Calculated properties

When Pb<sub>3</sub>S<sub>4</sub>Sn [No. 6] is calculated with SevenNet-l3i5 (machine-learned potential) (remark: doubtful: it includes the strain energy of another functional's geometry), the ΔE<sub>f</sub> is -0.5 eV/atom. We ran WC on CoFe [No. 187] (-1% equibiaxial strain in (0001)) and found that its calculated band gap is 0.0 eV. Measurements on unstrained CoFe (phase not stated) find a band gap of 0 eV (metallic, no gap). When a two-dimensional crystal of SSeW (+1.6% in-plane biaxial strain) is calculated with DFT-r2SCAN, the elastic strain energy is 7.894 meV/atom and the average in-plane stress σ<sub>2D</sub> (+ tensile, − compressive) is 2.605 N/m. We ran PET-OMat-S (machine-learned potential) on strontium tin oxide [No. 74] (-4.5% equibiaxial strain in (001)) and found that its mean atomic volume is 13 Å³ per atom. Measurements on unstrained SrSnO3 (Pnma) find a volume of 13.13 Å³/atom (diffraction).